| formula | space group | system | lab value | theory | remark | result |
|---|---|---|---|---|---|---|
| TlTaSe$_3$ | No. 62 | - | - | r²SCAN+rVV10 | - | calculated density 8.05 g/cm³; signed distance to the hull of all other phases (positive above) -12 meV/atom; crystal binding energy relative to isolated atoms 4.52 eV per atom |
| ZnSnP$_2$ | No. 33 | temperature: 300 | ZnSnP2 (I-42d): thermal conductivity 4.2 W/(m K) (polycrystal, 300 K, flash thermal diffusivity) | Boltzmann equation in PET-MAD, on a structure that the potential relaxed and DFT didn't | - | average lattice thermal conductivity at room temperature from the Boltzmann transport equation with a machine-learned potential 35.86 W m⁻¹ K⁻¹; largest principal value of the lattice thermal conductivity tensor at room temperature (machine learning interatomic potential, phonon BTE) 36.70 W m⁻¹ K⁻¹; smallest eigenvalue of κ$_{lat}$ (ML potential, phonon BTE, T = 300 K) 34.93 W m⁻¹ K⁻¹; κ$_L$ anisotropy (max/min) at room temperature from the phonon BTE with an ML potential 1.05; average lattice thermal conductivity without isotope scattering at room temperature from the Boltzmann transport equation with a machine-learned interatomic potential 40.33 W m⁻¹ K⁻¹; MLIP-BTE average phonon linewidth normalized by frequency at room temperature 0.40 % |
| Sr$_8$Sb$_4$SeS | No. 82 | (211) slab | - | r²SCAN+rVV10 | perhaps lowered by a distortion | surface energy γ 0.7 J/m² |
| Pd$_2$P$_3$S | No. 4 | (100) slab | - | r²SCAN+rVV10 | - | surface energy γ 1.0 J/m² |
| LiHfPdIn | F-43m | - | - | r2SCAN | - | magnetization M 0.0 μB per atom |
| HfIr2 | Fm-3m | - | - | r2SCAN | - | magnetization M 0.0 μB per atom |
| ScZr$_2$TaO$_8$ | No. 2 | (2$\bar{1}$1) slab | - | r2SCAN | - | surface energy γ 1.2 J/m² |
| Ba$_4$SrFeRu$_2$O$_{12}$ | No. 75 | - | - | r²SCAN+U | - | volume 14 Å³ per atom |
| Mn$_2$Al$_8$C$_5$ | No. 166 | - | - | r2SCAN | - | formation energy per atom -0.1 eV per atom |
| GeSi$_7$O$_{16}$ | No. 65 | - | - | HSE06 | - | volume 8 Å³ per atom |
| Ag2InGaTe2Se2 | C2 | temperature: 300 | - | r2SCAN | - | maximum directional lattice thermal conductivity at room temperature from the Boltzmann transport equation with r2SCAN 0.76 W m⁻¹ K⁻¹; lattice contribution to the thermal conductivity at room temperature (directional average, single isotope per element, r2SCAN + BTE) 0.70 W m⁻¹ K⁻¹; four-phonon scattering rate of heat-carrying phonons normalized to their total rate at room temperature (Boltzmann equation, r2SCAN functional) 29.6 %; Λ$_{50}$ at room temperature (phonon BTE, r2SCAN) 17.9 nm; a-axis lattice thermal conductivity at room temperature (r2SCAN, phonon BTE) 0.72 W m⁻¹ K⁻¹; κ$_L$ along b at room temperature (r2SCAN, phonon BTE) 0.63 W m⁻¹ K⁻¹ |
| Ba2InNbO6 | Fm-3m | - | - | r2SCAN | - | volume 14 Å³ per atom |
| CoNi$_3$Si$_8$ | No. 12 | - | - | r2SCAN | - | rigidity modulus 88 GPa; elastic modulus 228 GPa |
| Al20Si4P15 | Pmma | - | - | r2SCAN | - | volume 20 Å³ per atom |
| Cu7MgGe8O24 | P2/m | - | - | HSE06 | - | calculated electronic band gap 3.9 eV |
| LaNb$_3$O$_6$ | No. 189 | - | - | r2SCAN | - | formation energy per atom -3.0 eV per atom |
| FeIr8 | I4/mmm | (411) surface | - | r2SCAN | - | surface energy γ 2.8 J/m² |
| LuV(BO$_3$)$_2$ | No. 148 | - | - | r²SCAN+U | - | calculated minimum direct energy gap 1.83 eV; calculated E$_{gap}$ with SO coupling 1.69 eV |
| PtSiS | No. 29 | - | - | HSE06 | - | calculated electronic band gap 1.9 eV |
| zinc-blende GaN | F-43m | temperature: 300 | GaN (P63mc): thermal conductivity 2 W/(cm K) (approximate) | Boltzmann equation in PBEsol | - | isotropic average of κ$_{ph}$ at room temperature from the Peierls-Boltzmann equation at the PBEsol level 215.61 W m⁻¹ K⁻¹; lattice thermal conductivity along the least conductive direction at room temperature (BTE, PBEsol) 215.61 W m⁻¹ K⁻¹; PBEsol-BTE phonon thermal conductivity anisotropy factor (maximum/minimum) at room temperature 1.00; mean frequency-normalised phonon broadening at room temperature from Boltzmann transport with the PBEsol functional 0.20 %; coherence fraction κ$_C$/κ$_L$ at room temperature (PBEsol, BTE) 1.00 % |
| Bi$_4$Ti$_3$O$_{12}$ | No. 220 | carriers: electrons | - | HSE06 | - | smallest vertical energy difference, up to 5 eV, between the electron band and the next band near the conduction band edge in HSE06 0.03 eV |
| Cs$_2$Ag$_3$ | No. 164 | spin-orbit: if heavy | - | anisotropic Eliashberg theory in r²SCAN | - | superconducting transition temperature from anisotropic Eliashberg theory in r2SCAN, including any correction for spin-orbit coupling 0.7 K |
| Ba$_2$HfZrO$_6$ | No. 225 | - | - | PBEsol | - | volume 14 Å³ per atom |
| BaMo$_4$N$_5$ | No. 123 | - | - | r2SCAN | - | calculated density 7.30 g/cm³; signed distance to the hull of all other phases (positive above) 157 meV/atom; crystal binding energy relative to isolated atoms 5.38 eV per atom; density of states at the Fermi level 0.31 per eV per atom |